1. InSbTeSe [Ima2], lattice fixed to that of InGaTeSe: PBEsol density of states within about 0.2 eV of the Fermi level 0.427 states/eV per atom
2. SnSi2 [I-4m2]: PBE0@PBE calculated smallest direct gap 1.385 eV
3. MgZn2O3 [C2]: PBE energy of formation -1.84 eV/atom
4. Mo3SnSe8, sheet: PBE+D3(BJ) energy of formation -0.31 eV/atom
5. Ge4SSeTe2 [Pm]: rev-vdW-DF2 energy of formation -0.17 eV/atom
6. WTi3Si4 [Pmm2], biaxially strained by -0.5% in the (001) plane: PBE longest distance from Ti to its first shell of neighbours 2.996 Å, strain normal to the (001) plane 0.532 %
7. LiInO2 [I41/amd], +1.5% biaxial strain in the (001) plane: PBEsol+D3(BJ) calculated smallest direct gap 2.341 eV
8. SnSi3O8 [Cmmm], +1.2% strain applied along the [100] axis: HSE06@PBE calculated smallest direct gap 5.322 eV
9. GaAlPSb [R3m]: SevenNet-l3i5 (machine-learned potential) shear modulus (Hill average) 26.45 GPa, Young's modulus (Hill average) 68.13 GPa, elastic constant C11 86.76 GPa, elastic constant C12 30.58 GPa, elastic constant C13 37.42 GPa, elastic constant C33 99.80 GPa
10. NbSe2, sheet, both in-plane lattice constants changed by -0.75%: r2SCAN (remark: without LO-TO splitting) top optical phonon 300 cm-1
11. SrCaTa2O6 [I-42m], on the lattice of SrCaRu2O6: PBE density of states within about 0.2 eV of the Fermi level 0.271 states/eV per atom
12. Mo4SSe7 [Cm], under 2 GPa: r2SCAN+rVV10 volume 19.6 Å³/atom
13. Ta3W2Pt5 [P4/mmm]: MACE-MPA-0 (machine-learned potential) elastic constant C44 160.3 GPa
14. MoMn3Ge4 [R3]: PBEsol net moment 0.76 μB/atom
15. zinc-blende PbTe: revPBE+D3(BJ) volume 47.3 Å³/atom; vs measured: PbTe (Fm-3m): volume = 33.36 Å³/atom (120 K, diffraction)
16. Zr10Sn7 [P-31m]: PBEsol calculated band gap 0.00 eV
17. In6PAs5 [P3m1]: PBE volume 29.3 Å³/atom
18. TmFe12B6 [R-3m]: PBE lattice constant a 9.525 Å, lattice constant c 7.393 Å
19. Sb4S3Se3, sheet: PBE ionization energy 5.58 eV
20. In2O [Pn-3m]: LAK density of states within about 0.2 eV of the Fermi level 0.424 states/eV per atom
21. SmCo2Ge2 [I4/mmm]: PBEsol density of states within about 0.2 eV of the Fermi level 2.039 states/eV per atom, spin polarisation near the Fermi level 73.45 %, largest spin moment on one atom 5.373 μB
22. Li2InGaO4 [C2/m]: MACE-MPA-0 (machine-learned potential) bulk modulus 97 GPa
23. VNb2GeSi5 [I4mm]: WC density of states within about 0.2 eV of the Fermi level 0.352 states/eV per atom
24. MnTiO3-II, under 2 GPa: BLYP calculated band gap 1.12 eV